Computed values

According to DFT (PBEsol), defect chalcopyrite HgAl2S4 has an elastic stiffness c33 of 59.69 GPa, an elastic stiffness c44 of 32.58 GPa, a Hill-averaged Poisson ratio of 0.268, a longitudinal wave speed c_L in a polycrystal of 4.155 km/s, a transverse elastic wave velocity in the polycrystal of 2.341 km/s and a Debye temperature derived from elastic moduli of 276.2 K.
At the DFT (PBEsol) level, Nb2Zr2CN (#99) shows an elastic stiffness c33 of 301.1 GPa, an elastic stiffness c44 of 62.17 GPa, a Drude plasma energy ħω_p averaged over directions of 4.313 eV, a bare in-plane plasma frequency ω_p,ab of 4.997 eV, a free-carrier plasma energy in the c direction of 2.424 eV and a directionally averaged resistivity–mean free path product of 11.63 10⁻¹⁶ Ω m².
At the DFT (PBEsol) level, NbTa2CN2 (P-6m2) shows an elastic stiffness c33 of 839.4 GPa, an elastic stiffness c44 of 194.2 GPa, a Drude plasma energy ħω_p averaged over directions of 3.963 eV, a bare in-plane plasma frequency ω_p,ab of 4.621 eV, a free-carrier plasma energy in the c direction of 2.101 eV and a directionally averaged resistivity–mean free path product of 13.77 10⁻¹⁶ Ω m².
According to DFT (PBEsol), In2AlN3 (#164) has an elastic stiffness c33 of 421.5 GPa, an elastic stiffness c44 of 111.2 GPa, a Hill-averaged Poisson ratio of 0.255, a longitudinal wave speed c_L in a polycrystal of 6.950 km/s, a transverse elastic wave velocity in the polycrystal of 3.987 km/s and a Debye temperature derived from elastic moduli of 590.1 K.
At the r2SCAN meta-GGA level, V2WCN2 (P3m1) shows an elastic stiffness c33 of 912.9 GPa, an elastic stiffness c44 of 258.9 GPa, a Drude plasma energy ħω_p averaged over directions of 1.841 eV, a bare in-plane plasma frequency ω_p,ab of 2.108 eV, a free-carrier plasma energy in the c direction of 1.133 eV and a directionally averaged resistivity–mean free path product of 37.94 10⁻¹⁶ Ω m².
According to DFT (PBEsol), D022 niobium trialuminide (#139) has an elastic stiffness c33 of 284.1 GPa, an elastic stiffness c44 of 109.6 GPa, a Drude plasma energy ħω_p averaged over directions of 1.640 eV, a bare in-plane plasma frequency ω_p,ab of 1.588 eV, a free-carrier plasma energy in the c direction of 1.740 eV and a directionally averaged resistivity–mean free path product of 73.95 10⁻¹⁶ Ω m².
At the DFT (PBEsol) level, ordered Ti0.5Hf0.5C (#141) shows an elastic stiffness c33 of 536.1 GPa, an elastic stiffness c44 of 166.2 GPa, a Hill-averaged Poisson ratio of 0.209, a longitudinal wave speed c_L in a polycrystal of 7.287 km/s, a transverse elastic wave velocity in the polycrystal of 4.418 km/s and a Debye temperature derived from elastic moduli of 651.2 K.
At the DFT (PBEsol) level, zircon-type lutetium orthovanadate shows an elastic stiffness c33 of 316.9 GPa, an elastic stiffness c44 of 46.49 GPa, a Hill-averaged Poisson ratio of 0.334, a longitudinal wave speed c_L in a polycrystal of 5.903 km/s, a transverse elastic wave velocity in the polycrystal of 2.946 km/s and a Debye temperature derived from elastic moduli of 421.8 K.
At the DFT (PBEsol) level, TiTa2VC4 (#123) shows an elastic stiffness c33 of 723.3 GPa, an elastic stiffness c44 of 191.2 GPa, a Hill-averaged Poisson ratio of 0.208, a longitudinal wave speed c_L in a polycrystal of 7.795 km/s, a transverse elastic wave velocity in the polycrystal of 4.731 km/s and a Debye temperature derived from elastic moduli of 717.1 K.
According to DFT-LDA, GaAlN2 (R-3m) has an elastic stiffness c33 of 624.7 GPa, an elastic stiffness c44 of 158.4 GPa, a Hill-averaged Poisson ratio of 0.208, a longitudinal wave speed c_L in a polycrystal of 9.268 km/s, a transverse elastic wave velocity in the polycrystal of 5.629 km/s and a Debye temperature derived from elastic moduli of 904.3 K.
At the DFT (PBEsol) level, wurtzite indium phosphide shows an elastic stiffness c33 of 130.1 GPa, an elastic stiffness c44 of 26.54 GPa, a Hill-averaged Poisson ratio of 0.293, a Vickers hardness (empirical model) of 4.827 GPa, a longitudinal wave speed c_L in a polycrystal of 4.785 km/s and a transverse elastic wave velocity in the polycrystal of 2.589 km/s. In the lab, InP (F-43m) shows a longitudinal speed of sound of 4.99 km/s. In the lab, InP (zincblende, F-43m) shows a Poisson's ratio of 0.37 (single crystal, 300 K, stress and strain within (111) plane, derived from measured elastic constants, ultrasound velocity), a hardness of 520 kgf/mm², or 5.1 GPa and a transverse speed of sound of 3.1 km/s (300 K).
According to DFT (PBEsol), wurtzite ZnS (P63mc) (+2.4% uniaxial strain along [0001]) has an elastic stiffness c33 of 146.5 GPa, an elastic stiffness c44 of 28.13 GPa, a strain energy of 3.826 meV atom⁻¹, a uniaxial stress σ (positive in tension) of 3.031 GPa, a Hill-averaged Poisson ratio of 0.301 and a longitudinal wave speed c_L in a polycrystal of 5.370 km/s. Measurements on unstrained ZnS (P63mc) find a C33 of 140.8 GPa, a C44 of 28.6 GPa and a Poisson's ratio of 0.31 (single crystal). Measurements on unstrained ZnS (sphalerite, F-43m) find a longitudinal speed of sound of 5.38 km/s (isotropic polycrystal average).
At the DFT (PBEsol) level, ordered ZnS0.5Se0.5 (#156) ((0001) in-plane biaxial strain of -0.5%) shows an elastic stiffness c33 of 140.6 GPa, an elastic stiffness c44 of 25.19 GPa, a strain energy of 0.752 meV atom⁻¹, an average in-plane stress (σ_xx + σ_yy)/2 (tensile > 0) of -0.752 GPa, a Hill-averaged Poisson ratio of 0.318 and a longitudinal wave speed c_L in a polycrystal of 4.848 km/s.
At the DFT (PBEsol) level, α-quartz-type beryllium fluoride shows an elastic stiffness c33 of 51.69 GPa, an elastic stiffness c44 of 29.05 GPa, a longitudinal wave speed c_L in a polycrystal of 4.494 km/s, a transverse elastic wave velocity in the polycrystal of 3.042 km/s and a Debye temperature derived from elastic moduli of 441.0 K. In the lab, BeF2 (amorphous) shows a Debye temperature of 390 K (low-temperature limit).
According to DFT-LDA, SrCu2Se2 (I4/mmm) has an elastic stiffness c33 of 127.9 GPa, an elastic stiffness c44 of 15.85 GPa, a Hill-averaged Poisson ratio of 0.349, a longitudinal wave speed c_L in a polycrystal of 4.080 km/s, a transverse elastic wave velocity in the polycrystal of 1.966 km/s and a Debye temperature derived from elastic moduli of 247.5 K.
According to DFT (PBEsol), Al4PN3 (R3m) has an elastic stiffness c33 of 342.9 GPa, an elastic stiffness c44 of 46.02 GPa, a Hill-averaged Poisson ratio of 0.306, a Vickers hardness (empirical model) of 9.971 GPa, a longitudinal wave speed c_L in a polycrystal of 8.817 km/s and a transverse elastic wave velocity in the polycrystal of 4.664 km/s.
At the DFT (PBEsol) level, hexagonal lithium iodide shows an elastic stiffness c33 of 23.70 GPa, an elastic stiffness c44 of 4.27 GPa, a Hill-averaged Poisson ratio of 0.371, a longitudinal wave speed c_L in a polycrystal of 2.518 km/s, a transverse elastic wave velocity in the polycrystal of 1.139 km/s and a Debye temperature derived from elastic moduli of 120.7 K. In the lab, LiI (Fm-3m) shows a transverse speed of sound of 1.608 km/s (isotropic speed) and a Debye temperature of 200 K (from the low-temperature heat capacity). In the lab, LiI (NaCl structure, Fm-3m) shows a longitudinal speed of sound of 2.844 km/s (polycrystal, derived from elastic constants and density, VRH average). In the lab, LiI (rock salt, Fm-3m) shows a Poisson's ratio of 0.261 (single crystal, 295 K, Hill average of single-crystal constants, ultrasonic pulse).
At the DFT (PBEsol) level, RbYS2 (#166) ((0001) in-plane biaxial strain of +1.6%) shows an elastic stiffness c33 of 76.05 GPa, an elastic stiffness c44 of 27.13 GPa, a strain energy of 3.998 meV atom⁻¹, an average in-plane stress (σ_xx + σ_yy)/2 (tensile > 0) of 1.505 GPa, a Hill-averaged Poisson ratio of 0.234 and a longitudinal wave speed c_L in a polycrystal of 4.664 km/s.
According to DFT (PBEsol), ordered Sc0.5In0.5N (#156) has an elastic stiffness c33 of 157.2 GPa, an elastic stiffness c44 of 48.92 GPa, a Hill-averaged Poisson ratio of 0.348, a longitudinal wave speed c_L in a polycrystal of 6.175 km/s, a transverse elastic wave velocity in the polycrystal of 2.979 km/s and a Debye temperature derived from elastic moduli of 407.1 K.
At the DFT (PBEsol) level, tetragonal magnesium hydride shows an elastic stiffness c33 of 132.3 GPa, an elastic stiffness c44 of 36.55 GPa, a Hill-averaged Poisson ratio of 0.239, a longitudinal wave speed c_L in a polycrystal of 8.093 km/s, a transverse elastic wave velocity in the polycrystal of 4.737 km/s and a Debye temperature derived from elastic moduli of 725.8 K.
At the DFT (PBEsol) level, AlB3N4 (P-4m2) shows an elastic stiffness c33 of 653.8 GPa, an elastic stiffness c44 of 262.8 GPa, a Hill-averaged Poisson ratio of 0.191, a Vickers hardness (empirical model) of 37.72 GPa, a longitudinal wave speed c_L in a polycrystal of 13.73 km/s and a transverse elastic wave velocity in the polycrystal of 8.485 km/s.
According to DFT (PBEsol), CaMgGe2O6 (#148) has an elastic stiffness c33 of 175.8 GPa, an elastic stiffness c44 of 33.60 GPa, a Hill-averaged Poisson ratio of 0.264, a longitudinal wave speed c_L in a polycrystal of 6.914 km/s, a transverse elastic wave velocity in the polycrystal of 3.914 km/s and a Debye temperature derived from elastic moduli of 561.7 K.
At the DFT (PBEsol) level, matlockite-type BaFCl (at 6 gigapascals) shows an elastic stiffness c33 of 102.2 GPa, an elastic stiffness c44 of 23.31 GPa, a Hill-averaged Poisson ratio of 0.350, a longitudinal wave speed c_L in a polycrystal of 4.617 km/s, a transverse elastic wave velocity in the polycrystal of 2.218 km/s and a Debye temperature derived from elastic moduli of 270.8 K. When BaFCl (P4/nmm) at ambient pressure is measured, the C33 is 65.6 GPa (sound velocities) and the C44 is 20.4 GPa (sound velocities).
At the DFT (PBEsol) level, LaRu2Si2 (#139) shows an elastic stiffness c33 of 182.4 GPa, an elastic stiffness c44 of 75.37 GPa, a Hill-averaged Poisson ratio of 0.261, a longitudinal wave speed c_L in a polycrystal of 5.635 km/s, a transverse elastic wave velocity in the polycrystal of 3.203 km/s and a Debye temperature derived from elastic moduli of 409.3 K. As measured, it has a Debye temperature of 320 K (polycrystal, calorimetric, low-temperature specific heat).
At the DFT (PBEsol) level, CdZn2S3 (#156) shows an elastic stiffness c33 of 131.9 GPa, an elastic stiffness c44 of 22.54 GPa, a Hill-averaged Poisson ratio of 0.334, a longitudinal wave speed c_L in a polycrystal of 4.872 km/s, a transverse elastic wave velocity in the polycrystal of 2.432 km/s and a Debye temperature derived from elastic moduli of 294.5 K.
At the DFT (PBEsol) level, ScInAl2N4 (#99) shows an elastic stiffness c33 of 347.2 GPa, an elastic stiffness c44 of 162.0 GPa, a Hill-averaged Poisson ratio of 0.223, a longitudinal wave speed c_L in a polycrystal of 8.526 km/s, a transverse elastic wave velocity in the polycrystal of 5.090 km/s and a Debye temperature derived from elastic moduli of 770.8 K.
According to DFT (PBEsol), hexagonal diamond silicon (#194) has an elastic stiffness c33 of 211.3 GPa, an elastic stiffness c44 of 47.29 GPa, a Hill-averaged Poisson ratio of 0.234, a Vickers hardness (empirical model) of 9.126 GPa, a longitudinal wave speed c_L in a polycrystal of 8.640 km/s and a transverse elastic wave velocity in the polycrystal of 5.092 km/s. As measured, Si (Fd-3m) has a longitudinal speed of sound of 8.95 km/s (298 K, isotropic average from elastic moduli) and a transverse speed of sound of 5.4 km/s. As measured, Si (diamond, Fd-3m) has a Knoop hardness of 1150 kgf/mm², or 11.28 GPa (300 K). As measured, Si (phase not stated) has a Poisson's ratio of 0.22 (single crystal, listed for {111} silicon).
At the DFT (PBEsol) level, GaAlP2 (P3m1) shows an elastic stiffness c33 of 180.5 GPa, an elastic stiffness c44 of 38.50 GPa, a Hill-averaged Poisson ratio of 0.265, a Vickers hardness (empirical model) of 7.212 GPa, a longitudinal wave speed c_L in a polycrystal of 6.782 km/s and a transverse elastic wave velocity in the polycrystal of 3.836 km/s.
At the DFT (PBEsol) level, ZrV2C3 (#139) shows an elastic stiffness c33 of 593.0 GPa, an elastic stiffness c44 of 161.1 GPa, a Drude plasma energy ħω_p averaged over directions of 4.844 eV, a bare in-plane plasma frequency ω_p,ab of 4.726 eV, a free-carrier plasma energy in the c direction of 5.072 eV and a directionally averaged resistivity–mean free path product of 8.693 10⁻¹⁶ Ω m².
At the r2SCAN meta-GGA level, LaRhGa3 (#107) shows an elastic stiffness c33 of 143.9 GPa, an elastic stiffness c44 of 35.51 GPa, a Drude plasma energy ħω_p averaged over directions of 4.956 eV, a bare in-plane plasma frequency ω_p,ab of 5.353 eV, a free-carrier plasma energy in the c direction of 4.049 eV and a directionally averaged resistivity–mean free path product of 11.99 10⁻¹⁶ Ω m².
At the DFT (PBEsol) level, ScAl2N3 (#119) shows an elastic stiffness c33 of 244.3 GPa, an elastic stiffness c44 of 77.32 GPa, a Hill-averaged Poisson ratio of 0.329, a longitudinal wave speed c_L in a polycrystal of 9.015 km/s, a transverse elastic wave velocity in the polycrystal of 4.548 km/s and a Debye temperature derived from elastic moduli of 669.2 K.
At the DFT (PBEsol) level, KLiTe (#129) shows an elastic stiffness c33 of 32.33 GPa, an elastic stiffness c44 of 10.53 GPa, a Hill-averaged Poisson ratio of 0.254, a longitudinal wave speed c_L in a polycrystal of 3.401 km/s, a transverse elastic wave velocity in the polycrystal of 1.953 km/s and a Debye temperature derived from elastic moduli of 210.5 K.